Computed values

Sb$_{2}$WO$_{6}$ (space group No. 2), N-for-O substitution (N$_{O}$) (site 12 of 12), 1 in 24 by optB88-vdW → computed largest eigenvalue gap in the neighborhood of the Fermi level 1.033 eV, computed energy gap between occupied and unoccupied states 0.000 eV; vs experiment: Sb2WO6 (P-1): band gap 2.38 eV (nanostructure, UV-vis absorption edge of a suspension)
Al2PAs (space group P-4m2) by r2SCANh → computed largest eigenvalue gap in the neighborhood of the Fermi level 2.042 eV, computed energy gap between occupied and unoccupied states 2.042 eV
SiGe (space group No. 8), neutral Si-on-Ge antisite defect (Si$_{Ge}$) (site 4 of 6), 36-atom cell by revPBE → computed largest eigenvalue gap in the neighborhood of the Fermi level 0.580 eV, computed energy gap between occupied and unoccupied states 0.580 eV; vs experiment: Si0.5Ge0.5 (alloy, amorphous): optical gap 1.45 eV (film, hydrogenated a-Si,Ge:H, about 50 at.% Ge, glow discharge, Tauc plot)
tetragonal CsAuI$_{3}$ (space group No. 139), Te-for-I substitution (Te$_{I}$) (site 2 of 2), 8.33% Te by DFT (r2SCAN) → computed largest eigenvalue gap in the neighborhood of the Fermi level 0.653 eV, computed energy gap between occupied and unoccupied states 0.000 eV; vs experiment: undoped CsAuI3 (mixed-valence double perovskite, I4/mmm): band gap 1.31 eV (direct)
GeSi$_{3}$O$_{8}$ (space group No. 81), As-for-O substitution (As$_{O}$) (next to 2 Si), 1 in 16 by HSE06@PBE (remark: doubtful) → computed largest eigenvalue gap in the neighborhood of the Fermi level 2.323 eV
PtSSe, neutral S-on-Pt antisite defect (S$_{Pt}$) in a sheet, 36-atom cell by DFT (PBE) → computed largest eigenvalue gap in the neighborhood of the Fermi level 0.919 eV, computed energy gap between occupied and unoccupied states 0.919 eV
Al$_{2}$BP$_{3}$ (space group No. 156), Pb-for-Al substitution (Pb$_{Al}$) (site 1 of 2), 1 in 8 by r2SCAN+rVV10 → computed largest eigenvalue gap in the neighborhood of the Fermi level 0.564 eV, computed energy gap between occupied and unoccupied states 0.000 eV
ZnSiO$_{3}$ (space group No. 44), N-for-O substitution (N$_{O}$) (site 4 of 4), 1 in 18 by PBE0@PBE (remark: doubtful) → computed largest eigenvalue gap in the neighborhood of the Fermi level 3.184 eV